Simulation summary

Task: estimate the r2SCAN result for Cs2Sr2PAs in P4mm.
Answer: shear modulus (Hill average) 8.69 GPa, Young's modulus (Hill average) 22.75 GPa, elastic constant C11 38.90 GPa, elastic constant C12 6.33 GPa and elastic constant C13 13.57 GPa

Task: estimate the HSE06 result for tetragonal Sc₄CoRu₃C₈ in I-42m (at 3 GPa).
Answer: volume 11 Å³ per atom

Task: estimate the BEEF-vdW result for monoclinic Pd₃Co₂In₂ in C2/m.
Answer: density of states within about 0.2 eV of the Fermi level 0.836 states/eV per atom, spin polarisation near the Fermi level -52.20 % and largest spin moment on one atom 1.688 μB

Task: estimate the AM05 result for KHCl2 in R-3m (remark: without LO-TO splitting).
Answer: top optical phonon 967 cm⁻¹

Q: What does PBEsol give for orthorhombic SrSnS₂ in Pmc2₁?
A: The lowest optical phonon at the zone centre (negative if imaginary) is 26.21 cm⁻¹.

Q: What does PBEsol give for hexagonal rubidium dichloroiodide in P6₃/mmc?
A: The volume is 46 Å³ per atom.

Q: What does r2SCAN+rVV10 give for trigonal Hf₄NbS₈Te₂ in P3m1?
A: The density of states within about 0.4 eV of the Fermi level is 0.283 states/eV per atom.

Q: What does r2SCAN+D3(BJ) give for rhombohedral Hf₃Se₅Te in R3?
A: The theoretical band gap is 0.6 eV.

Q: What does HSE06 give for tetragonal FeIn₃ in P4₂/mnm?
A: The theoretical band gap is 0.5 eV.

Q: What does r2SCAN give for AgNi3Cu2 in P-3m1?
A: The net moment is 0.2 μB per atom.

Task: estimate the BLYP+D3 result for orthorhombic Cd₃MgS₂Te₂ in Pmm2 (-0.8% biaxial strain in the (100) plane).
Answer: theoretical band gap 0.9 eV

Q: What does HSE06 give for trigonal InAlAs₂ in P3m1 (-3% biaxial strain in the (11-20) plane)?
A: The strain normal to the (11-20) plane is 2.362 %.

Q: What does SevenNet-0+D3(BJ) (machine-learned potential) give for monoclinic C₁₀Br₈ in P2₁/c?
A: The volume is 22 Å³ per atom.
As measured, C10Br8 (Pbcn) has a volume of 20.44 Å³/atom (100 K, diffraction).

Q: What does r2SCAN give for tetragonal Pd₅AgP in P4/mmm?
A: The lattice constant a is 3.937 Å, the lattice constant c is 6.919 Å, the density is 10.39 g/cm³ and the mean distance to the nearest neighbour is 2.516 Å.

Task: estimate the PBEsol result for CuNb in Pm-3m (on the lattice of CuHf).
Answer: mean distance to the nearest neighbour 2.764 Å and mean distance from the Nb site to its 8 nearest neighbours 2.764 Å

Task: estimate the r2SCAN result for orthorhombic TiSi₃C₄ in Amm2.
Answer: bulk modulus 206 GPa